Computed values

Task: estimate the r²SCAN result for YBiO3 (Cc).
Answer: average volume per atom 16.4 Å³ per atom

Q: What does r²SCAN give for CaC2-type yttrium dicarbide?
A: The average volume per atom is 13.9 Å³ per atom.
Measurements on it find a volume of 13.95 Å³/atom (diffraction).